Sn$_{3}$Ti$_{2}$S$_{10}$ (P$\bar{3}$m1)
functional: HSE06+D3(BJ)
calculated VBM–CBM gap: 1.1 eV

GaAl2N3 (Immm), -1.5% biaxial strain in the (010) plane
functional: hybrid DFT (HSE06)
calculated direct gap E$_{g}$,dir: 4.644 eV
experimental value: GaAl2N3 (alloy, P63mc): band gap 4.87 eV (film, optical transmittance and reflectance)